DFT (r2SCAN) gives Mg6O3SSe2 in No. 1 ((100) in-plane biaxial strain of +1%) a maximum distance from Mg to its first-shell neighbors of 2.219 Å and a relative change in the (100) interplanar spacing of -0.690 %.
GLLB-SC gives SnSi4C5 in Imm2 a theoretical band gap of 1.87 eV.
DFT-PBEsol predicts that HfPt6Si4 in No. 187 has a lowest optical-branch frequency at the BZ center (negative for an imaginary mode) of 25.26 cm⁻¹.
hybrid DFT (HSE06) gives Ca2ScSe3 in Immm a formation energy per atom of -1.99 eV/atom.
DFT (r2SCAN) gives LaAgPt2Zn2 in Cccm a cell volume per atom of 18.5 A^3/atom.
DFT-PBEsol predicts that BaTiN2 in P4/nmm (remark: doubtful) has an electron band mass of 0.22 mₑ.
DFT (r2SCAN) predicts that As2Ga3InSb2 in No. 160 ((11-20) in-plane biaxial strain of -1.5%) (remark: without LO-TO splitting) has a highest phonon wavenumber at q = 0 (without LO–TO splitting) of 262 cm⁻¹.
hybrid DFT (HSE06) predicts that CHf4Mg2N in No. 164 (same cell size and shape as Mg2Ti4CN) has a theoretical band gap of 0.00 eV.
DFT-PBEsol gives GaPS2Se2 in No. 1 a lowest optical-branch frequency at the BZ center (negative for an imaginary mode) of 65.68 cm⁻¹, a direction-averaged optical dielectric constant of 6.928 and a direction-averaged n(0) of 2.632.
PET-OMAD-S (machine-learned potential) gives Mg6IrRh2 in P-3m1 a bulk elastic modulus of 82 GPa.
HSE06+D3 gives montroydite (mercury oxide) in No. 62 (+1.12% shear deformation between [100] and [001]) a strain energy per atom of 0.045 meV/atom and a shear stress component of 0.078 GPa.
rVV10 gives bcc SF6 in Im-3m (remark: doubtful: two programs disagree under rVV10) a cell volume per atom of 13.9 A^3/atom. In the lab, SF6 (C2/m) shows a volume of 12.64 Å³/atom (diffraction).